GGA-PBEsol run on Ba2Pd2Sn (C2/c), compare: structure finished: PBEsol equilibrium volume = 26.71 Å^3/atom, formation energy calculated with the PBEsol functional = -0.679 eV per atom
GGA-PBEsol run on ZrTiN2 (R-3m), compare: mixture finished: PBEsol equilibrium volume = 10.55 Å^3/atom, formation energy calculated with the PBEsol functional = -1.877 eV per atom
GGA-PBEsol run on CoSn-type PtTl, compare: structure finished: PBEsol equilibrium volume = 21.42 Å^3/atom, formation energy calculated with the PBEsol functional = -0.114 eV per atom
GGA-PBEsol run on scandium orthoaluminate perovskite (Pnma), compare: mixture finished: PBEsol equilibrium volume = 9.25 Å^3/atom, formation energy calculated with the PBEsol functional = -3.359 eV per atom; vs experiment: volume 9.30 Å³/atom (293 K, diffraction)